DFT results

crystal  symmetry  case  method  calculated direct gap Eg,dir [eV]  measured
Au2Al2Se3Te  C2  -  mTASK  2.191  -
alpha-CuGaO2  -  5 GPa  r2SCANh  3.455  CuGaO2 (Pna21): optical gap = 1.47 eV (at an unstated temperature, by diffuse reflectance, on a powder)
CsRbH2S2  Pm  biaxially strained by -0.75% in the (100) plane  LAK  3.489  -
BeGePAs  I2_12_12_1  -  DD-RSH-CAM  1.745  -
CsRb2NbSe3Te  Cm  under uniaxial strain of +1% in the [010] direction  AM05  1.844  -
CsAgPtF6  P312  -  r2SCAN  2.749  -
Na3Tl2InO6  C2/m  -  LDA  1.004  -
Mg2SiSe4  I-42m  -  DD-r2SCANH  4.740  -
Te4Sb3AsCl4  Cm  -3% biaxial strain in the (001) plane, other dimensions held  HLE17  1.100  -
AlB2P2Sb  P3m1  at the lattice parameters of GaB2P2Sb  r2SCAN+D4  0.776  -
BSi2P  I-42d  at 4 GPa  mBJ  0.979  -
ZnTl2SnAs4  I-42m  at the lattice parameters of ZnTl2SnP4  HISS  0.582  -
In2AlAs3  P3m1  -  r2SCAN  0.686  -
B3N2As  C222  -  HSEsol  1.568  -
Na2CuTaS4  I-42m  -  GW (G₀W₀@HSE06)  2.943  -
Ag2AlBS4  I-4  -  LDA  2.019  -